Calculations on HfZrTi2S4Se4 in C2/m (at 1 GPa) with SCAN+rVV10 yield an average volume per atom of 21.7 Å3/atom.

Calculations on Ga2Ag3 in C2/m with HSE06 yield an average volume per atom of 18.4 Å3/atom.

Calculations on SrB2S4 in R-3 ((0001) in-plane biaxial strain of +2%) with HSE06 yield an average volume per atom of 23.5 Å3/atom. When unstrained SrB2S4 (R-3) is measured, the volume is 21.93 Å³/atom (diffraction).

Calculations on V2TiZr2N5 in R3m with r2SCAN yield an average volume per atom of 10.2 Å3/atom.